DFT results

r²SCAN predicts that Ti4CrMoFe2 (space group P4/mmm) (remark: doubtful: the cells may be in different spin or electronic states, so their differences needn't come from the stated change) has a cell volume per atom of 13.7 Å³ per atom.
r²SCAN predicts that AuBiTe (space group C2/c) (remark: doubtful: the gap is so narrow that the bands may be inverted) has an effective mass of electrons of 0.22 m_e.
HSE predicts that SrMnSn3 (space group Pm-3m) (remark: not the ground state) has an average DOS within approximately ±0.4 eV of the Fermi level of 0.618 states/eV per atom and a largest local spin magnetic moment μ_spin of 3.936 μB.
GGA-PBEsol gives IrAgCu2Al4 (space group P3m1) (+0.8% uniaxial strain parallel to [0001]) an average DOS within approximately ±0.2 eV of the Fermi level of 0.234 states/eV per atom, a strain-induced change in total energy of 0.682 meV atom⁻¹ and a tension-positive uniaxial stress of 1.808 GPa.
r²SCAN+rVV10 gives cubic perovskite PbHfO3 a calculated lowest direct bandgap of 2.882 eV. In experiments on PbHfO3 (perovskite, Pbam), the band gap is 3.4 eV (optical measurement).
GGA-PBEsol gives Ag9Zn (space group P4/m) a formation energy of -0.01 eV/atom.
HSE06+D3 gives C4H12Ag2N4O8Pt (space group P21/c) (under an applied pressure of 2 GPa) a calculated lowest direct bandgap of 2.619 eV.
DD-r²SCANH predicts that K2Li4SbAs (space group Pmm2) ((001)-plane biaxial strain: +0.75%) has a calculated lowest direct bandgap of 1.788 eV and a median photon energy hν for optical transitions of 4.642 eV.
WC predicts that NbMoRuPt (space group F-43m) has an average DOS within approximately ±0.2 eV of the Fermi level of 1.103 states/eV per atom and a mean magnitude of the group velocity on the Fermi surface of 3.246 10⁵ m/s.
LDA predicts that SnPbAs2 (space group R3m) has a lowest optical-branch frequency at the BZ center (negative for an imaginary mode) of 48.76 1/cm.
r²SCAN predicts that SrCaRh2In8 (space group Pmm2) has an average DOS within approximately ±0.4 eV of the Fermi level of 0.264 states/eV per atom.
r²SCAN+rVV10 gives Pt5AgSe (space group P4/mmm) a formation energy of 0.05 eV/atom.
PBEsol+DMFT predicts that Ru2NiAl3 (space group P4/mmm) has a largest long-lived d-shell local moment in the paramagnetic state of 0.089 μB, a largest equal-time local magnetic moment of any d shell of 1.370 μB and a QP mass enhancement of 1.165.
RPA@r²SCAN gives GeAl2S4 (space group C2/m) a formation energy of -1.02 eV/atom.
LDA gives BaSrTe2O8 (space group P-3m1) a calculated lowest direct bandgap of 2.792 eV.
PBEsol+DMFT gives BaFePtP2 (space group F222) a largest long-lived d-shell local moment in the paramagnetic state of 0.940 μB, a largest equal-time local magnetic moment of any d shell of 1.933 μB and a QP mass enhancement of 1.901.
r²SCAN+rVV10 gives ZrMnNi4Te6 (space group Pm) (remark: doubtful) a formation energy of -0.43 eV/atom.
GGA-PBEsol predicts that In2AlP3 (space group Imm2) has a cell volume per atom of 23.6 Å³ per atom.
LAK predicts that TaSn (space group F-43m) has an average DOS within approximately ±0.2 eV of the Fermi level of 1.014 states/eV per atom and a mean magnitude of the group velocity on the Fermi surface of 3.047 10⁵ m/s.
HSE predicts that RbCuZnS2 (space group Cmme) has a calculated band-gap energy of 3.32 eV.
GGA-PBEsol predicts that Cs2La2SSe3 (space group P3m1) has a cell volume per atom of 33.9 Å³ per atom.
r²SCAN gives Cu4As6N12O (space group I-43m) a unit-cell edge length a of 8.389 angstrom, a theoretical density of 4.994 g/cm^3, a mean nearest-neighbour (NN) spacing of 1.839 angstrom, a shortest N nearest-neighbour distance of 1.787 angstrom and a largest N–ligand distance in the first coordination shell of 2.026 angstrom.
r²SCAN gives TiTaNb (space group P3m1) a bulk modulus K of 162 GPa.
r²SCAN+D3(BJ) predicts that Sr3Ru2O7 (space group I4/mmm) ((110)-plane biaxial strain: -2%) has a net spin moment of 0.34 μB per atom.
GGA-PBEsol gives MgCd4Zn3S8 (space group P3m1) (+0.8% uniaxial strain parallel to [0001]) a hole eff. mass (directional harmonic avg.) of 0.463 m_e, a strain-induced change in total energy of 0.328 meV atom⁻¹ and a tension-positive uniaxial stress of 0.691 GPa.
PET-OMat-S+D3(BJ) (machine-learned potential) predicts that YCuTe2 (space group P-3m1) has a G_Hill of 29.26 GPa, an E_Hill of 76.01 GPa, an elastic stiffness c11 of 101.5 GPa, an elastic stiffness c12 of 44.83 GPa, an elastic stiffness c13 of 38.17 GPa and an elastic stiffness c33 of 123.1 GPa.
rVV10 gives CIN (space group Pmmn) (at 1.5 GPa) a cell volume per atom of 22.8 Å³ per atom.
GGA-PBEsol gives Hf4WC2N3 (space group I4mm) a calculated band-gap energy of 0.00 eV.
HISS predicts that 1T-Gd2CCl2 has a net spin moment of 2.80 μB per atom.
HSE predicts that N-Nb2O5 ((001)-plane biaxial strain: -3.6%) has an effective mass of electrons of 0.85 m_e. Experimentally, unstrained Nb2O5 (phase not stated) has an electron mass of 3 m_e (density-of-states).
PET-OMAD-S (machine-learned potential) predicts that a two-dimensional structure of InGaSSe (under an in-plane biaxial strain of +1.5%) has a strain-induced change in total energy of 2.717 meV atom⁻¹ and a mean in-plane 2D stress (positive = tensile) of 0.573 N/m.
HSE predicts that C12O12Ru4S4 (space group I-43m) (under an applied pressure of 3 GPa) has a calculated lowest direct bandgap of 3.656 eV.